Calculated properties

Q: What does HSE give for PdCrSe₄ [P2/m] (ferromagnetic (010) sheets with alternating magnetization)?
A: The theoretical band gap is 0.00 eV.

Task: estimate the PET-MAD-S 1.6 (machine-learned potential) result for Sn [Cmcm] (+3% (001) biaxial strain, out-of-plane dimension fixed).
Answer: energy relative to the unstrained cell 17.26 meV/atom and mean in-plane stress, positive in tension 2.272 GPa

Task: estimate the HSE result for Ge₃Sn₃Si₂ [Cm] (+1% (001) biaxial strain).
Answer: volume 26.5 Å³/atom

Q: What does WC give for Ba₂In [P6̄2m]?
A: The volume is 43.1 Å³/atom.

Q: What does BLYP give for YBiC₃N₆ [Cm]?
A: The volume is 14.3 Å³/atom.

Task: estimate the PET-OMat-S (machine-learned potential) result for BaSrRhGe [R3m] (-2% biaxial strain in the (0001) plane).
Answer: volume 34.7 Å³/atom

Q: What does PBEsol+DMFT give for Au6NiBi [P4/mmm]?
A: The largest lasting moment of a d shell in the paramagnet is 0.365 μB, the largest instantaneous moment of a d shell is 1.000 μB and the mass enhancement of the quasiparticles is 1.704.

Q: What does HLE17 give for In₂Al₃PAs₄ [Imm2]?
A: The theoretical smallest direct gap is 1.355 eV.

Task: estimate the r²SCAN result for stannite-type Cu₂CdSiTe₄ (+2.4% (110) biaxial strain).
Answer: volume 28.9 Å³/atom

Task: estimate the r²SCAN result for In₅Sn₂ [C2/m] ([100] axis strained uniaxially by +1%).
Answer: energy relative to the unstrained cell 0.353 meV/atom and uniaxial stress, positive in tension 0.505 GPa

Task: estimate the r²SCAN result for SrPdP₆ [C2/m].
Answer: formation energy -0.47 eV/atom

Task: estimate the rev-vdW-DF2 result for dehydroxylated pyrophyllite (Al₂Si₄O₁₁).
Answer: theoretical smallest direct gap 4.061 eV

Task: estimate the MACE-MPA-0 (machine-learned potential) result for VRu7 [Fm-3m] (remark: without LO-TO splitting).
Answer: highest zone-center phonon frequency 166 cm-1

Q: What does PBEsol+SOC give for Li2WF6 [P312]?
A: The theoretical band gap is 0.00 eV.

Task: estimate the TM result for Hf2FeN [P63/mmc].
Answer: volume 14.0 Å³/atom

Q: What does GGA-PBEsol give for HPC-Bi₂O₃?
A: The lattice constant a is 7.628 Å, the lattice constant c is 5.917 Å, the density is 10.38 g/cm³ and the mean distance to the nearest neighbour is 2.178 Å.
Experimentally, Bi2O3 (α, P21/c) has a density of 9.4 g/cm³ (X-ray density).

Task: estimate the HSE06+D3 result for Ga6TeSe2S3 [P3m1].
Answer: volume 24.4 Å³/atom

Task: estimate the PET-OMat-S (machine-learned potential) result for Hf₄Ga₃Al [Pmm2].
Answer: volume 18.9 Å³/atom

Task: estimate the r²SCAN result for BaGe7P12 [R-3] (-2% biaxial strain in the (0001) plane).
Answer: lattice constant a 12.46 Å, lattice constant c 9.427 Å, density 3.996 g/cm³, mean distance to the nearest neighbour 2.295 Å, shortest distance from Ge to its first shell of neighbours 2.275 Å and longest distance from Ge to its first shell of neighbours 2.534 Å
Experimentally, unstrained BaGe7P12 (R-3) has a = 12.631 Å (powder X-ray diffraction).

Task: estimate the GGA-PBEsol result for LaCu2Ga2 [P4/nmm].
Answer: bulk modulus 96 GPa

Q: What does HSE give for MgGeN₂ [R3̄m] ([11̄00] axis strained uniaxially by -0.5%)?
A: The theoretical band gap is 3.85 eV.
Experiment gives MgGeN2 (Pna21) a band gap of 4.28 eV (film, optical transmittance).

Task: estimate the GGA-PBEsol result for La₂Pd₄Pt₂Al [C2/m] ([001] axis strained uniaxially by +3.6%).
Answer: theoretical band gap 0.00 eV

Q: What does HSE06+D3 give for HfZrSeO₅ [Pm] (-1.5% strain along [010], no Poisson relaxation) (remark: doubtful)?
A: The hole mass (harmonic mean over directions) is 0.588 m_e.

Q: What does HSE give for Ta₆O [C2/m]?
A: The density of states within about 0.4 eV of the Fermi level is 0.410 states/eV per atom.